First-principles data

At the DFT (r2SCAN) level, a Sc(Sr) center in O3SrZr (Pnma, orthorhombic) (1 in 8) shows a lattice constant a of 5.831 Å, a lattice constant b of 8.150 Å, a lattice constant c of 5.735 Å, a mean distance from the doped site to its 8 nearest neighbours of 2.476 Å and a change in volume per atom of -1.867 %.

At the DFT (r2SCAN) level, a N(O) center (site 1 of 3) in FFeO3Se (P2_1/c, monoclinic) (1 in 24) (remark: not the ground state) shows a lattice constant a of 5.013 Å, a lattice constant b of 5.137 Å, a lattice constant c of 12.37 Å, a mean distance from the doped site to its 2 nearest neighbours of 1.778 Å and a change in volume per atom of -0.621 %.

At the DFT (r2SCAN) level, AlRu3Ta2 (P4/mmm, tetragonal) shows a lattice constant a of 3.113 Å, a lattice constant c of 9.231 Å, a density of 12.84 g/cm³, a mean distance to the nearest neighbour of 2.675 Å and a shortest distance between two atoms of 2.655 Å.

At the DFT (r2SCAN) level, Au4MgYZn2 (R-3m, rhombohedral) shows a lattice constant a of 4.487 Å and a lattice constant c of 25.24 Å.

At the DFT (r2SCAN) level, In5N2P3 (Cm, monoclinic) shows a lattice constant a of 13.07 Å, a lattice constant b of 3.913 Å and a lattice constant c of 9.583 Å.

According to hybrid DFT (HSE06), baddeleyite (O2Zr) has a lattice constant a of 5.150 Å, a lattice constant b of 5.198 Å, a lattice constant c of 5.322 Å and a β of the conventional cell of 99.56 °. Measurements on it find a = 5.151, b = 5.212, c = 5.317 Å (high-resolution neutron powder diffraction, on the paper's own axes).

According to DFT (r2SCAN), Co2SiZn (Cmmm, orthorhombic) has a lattice constant a of 3.821 Å, a lattice constant b of 3.824 Å, a lattice constant c of 5.920 Å, a density of 8.116 g/cm³, a mean distance to the nearest neighbour of 2.371 Å and a mean distance from Zn to its 14 nearest neighbours of 2.634 Å.

At the DFT (r2SCAN) level, Li substituting for Nb (3-fold site) in Nb4AlC3 (P63/mmc) (4.17% Li) shows a lattice constant a of 3.137 Å, a lattice constant c of 24.30 Å, a mean distance from the doped site to its 3 nearest neighbours of 2.175 Å and a change in volume per atom of -0.142 %.

According to hybrid DFT (HSE06), Ag2Ca3F8 (P2/m, monoclinic) has a lattice constant a of 6.853 Å, a lattice constant b of 3.660 Å, a lattice constant c of 9.685 Å, a density of 3.337 g/cm³, a mean distance to the nearest neighbour of 2.272 Å and a β of the conventional cell of 88.74 °.

At the DFT (r2SCAN) level, Hg2S5Zn3 (Cm, monoclinic) shows a lattice constant a of 13.08 Å, a lattice constant b of 3.930 Å and a lattice constant c of 9.737 Å.

At the DFT (r2SCAN) level, Cd4STe5Zn2 (Cm, monoclinic) shows a lattice constant a of 19.43 Å, a lattice constant b of 4.441 Å and a lattice constant c of 8.901 Å.

At the DFT (r2SCAN) level, La2Pd4Sb3Sc (C222, orthorhombic) shows a lattice constant a of 6.330 Å, a lattice constant b of 6.331 Å and a lattice constant c of 11.33 Å.

According to DFT (r2SCAN), CdHg2Te4Zn (P-42m, tetragonal) has a lattice constant a of 6.457 Å and a lattice constant c of 6.437 Å.

At the r2SCAN+rVV10 level, Br4OTlW (C2/m, monoclinic) shows a lattice constant a of 12.98 Å, a lattice constant b of 3.782 Å and a lattice constant c of 7.775 Å.

At the DFT (r2SCAN) level, a Pb(Sb) center in GaHf5Sb3 (P6_3/mcm, hexagonal) (1 in 12) shows a lattice constant a of 8.593 Å, a lattice constant c of 5.770 Å, a mean distance from the doped site to its 13 nearest neighbours of 3.190 Å and a change in volume per atom of 0.403 %.

At the DFT (PBEsol) level, Ga4Al3As7 (C2) shows a lattice constant a of 12.69 Å, a lattice constant b of 5.671 Å and a lattice constant c of 8.968 Å.

At the DFT (r2SCAN) level, a Cl(Te) center (site 3 of 3) in Cd5HgTe6 (P1, triclinic) (1 in 18) shows a lattice constant a of 6.563 Å, a lattice constant b of 8.055 Å, a lattice constant c of 9.282 Å, a mean distance from the doped site to its 4 nearest neighbours of 2.873 Å and a change in volume per atom of 0.187 %.

At the DFT (r2SCAN) level, an Y(La) center in La3Pt4 (R-3, rhombohedral) (1 in 12) shows a lattice constant a of 13.87 Å, a lattice constant c of 5.818 Å, a mean distance from the doped site to its 10 nearest neighbours of 3.117 Å and a change in volume per atom of -0.997 %.

According to DFT (r2SCAN), Bi2PtSe (R-3m, rhombohedral) has a lattice constant a of 4.011 Å, a lattice constant c of 21.84 Å, a density of 11.33 g/cm³, a mean distance to the nearest neighbour of 2.884 Å and a shortest distance between two atoms of 2.818 Å.

At the DFT (PBEsol) level, a Lu(Ti) center (6-fold site) in alpha-C2SiTi3 (1 in 24) shows a lattice constant a of 3.061 Å, a lattice constant c of 17.65 Å, a mean distance from the doped site to its 6 nearest neighbours of 2.266 Å and a change in volume per atom of 1.578 %.

According to hybrid DFT (HSE06), Pb4Se3Te (P4/mmm, tetragonal) has a lattice constant a of 4.427 Å, a lattice constant c of 12.54 Å, a density of 8.061 g/cm³, a mean distance to the nearest neighbour of 3.087 Å and a shortest distance between two atoms of 3.041 Å.

At the DFT (r2SCAN) level, TiNi2SiGe (Fmm2) shows a lattice constant a of 5.134 Å, a lattice constant b of 5.136 Å, a lattice constant c of 10.09 Å, a density of 6.641 g/cm³, a mean distance to the nearest neighbour of 2.353 Å and a mean distance from Ni to its 8 nearest neighbours of 2.420 Å.

At the DFT (r2SCAN) level, Bi2Li4Sr (R-3m, rhombohedral) shows a lattice constant a of 4.811 Å and a lattice constant c of 25.78 Å.

According to hybrid DFT (HSE06), AgAlSe2 (P4_2/m, tetragonal) has a lattice constant a of 6.524 Å, a lattice constant c of 6.159 Å, a density of 3.709 g/cm³, a mean distance to the nearest neighbour of 2.436 Å and a shortest distance between two atoms of 2.412 Å. Experiment gives AgAlSe2 (chalcopyrite, I-42d) a density of 5.07 g/cm³ (X-ray).

According to hybrid DFT (HSE06), CoH6LiNa2 (P-3m1, trigonal) has a lattice constant a of 5.050 Å, a lattice constant c of 4.748 Å, a density of 1.867 g/cm³, a mean distance to the nearest neighbour of 1.741 Å and a shortest distance between two atoms of 1.546 Å.

According to DFT (PBEsol), Mg6ZnAl (Cmmm) has a lattice constant a of 6.107 Å, a lattice constant b of 6.108 Å, a lattice constant c of 8.647 Å, a density of 2.453 g/cm³, a mean distance to the nearest neighbour of 3.043 Å and a mean distance from Al to its 12 nearest neighbours of 3.066 Å.

According to DFT (r2SCAN), Co8TaTi3 (R3m, rhombohedral) (remark: doubtful) has a lattice constant a of 4.734 Å and a lattice constant c of 23.22 Å.

According to DFT (r2SCAN), Zn substituting for Au in A15 V3Au (Pm-3n) (1 in 8) has a lattice constant a of 4.827 Å, a mean distance from the doped site to its 12 nearest neighbours of 2.631 Å and a change in volume per atom of -0.833 %.

At the DFT (r2SCAN) level, S substituting for Te in Cu2ZnGeTe4 (I-4) (1 in 16) shows a lattice constant a of 5.990 Å, a lattice constant c of 11.86 Å, a mean distance from the doped site to its 4 nearest neighbours of 2.338 Å and a change in volume per atom of -2.225 %.

According to DFT (r2SCAN), HfGe (Fm-3m) has a lattice constant a of 5.407 Å, a density of 10.55 g/cm³, a mean distance to the nearest neighbour of 2.703 Å and a mean distance from Ge to its 6 nearest neighbours of 2.703 Å.

According to DFT (r2SCAN), Au substituting for Co in D019 WCo3 (P63/mmc) (1 in 18) has a lattice constant a of 5.098 Å, a lattice constant c of 4.168 Å, a mean distance from the doped site to its 12 nearest neighbours of 2.610 Å and a change in volume per atom of 3.004 %.

At the hybrid DFT (HSE06) level, O6PoPtSr (P312, trigonal) shows a lattice constant a of 5.346 Å, a lattice constant c of 5.406 Å, a density of 7.293 g/cm³, a mean distance to the nearest neighbour of 2.058 Å and a shortest distance between two atoms of 1.990 Å.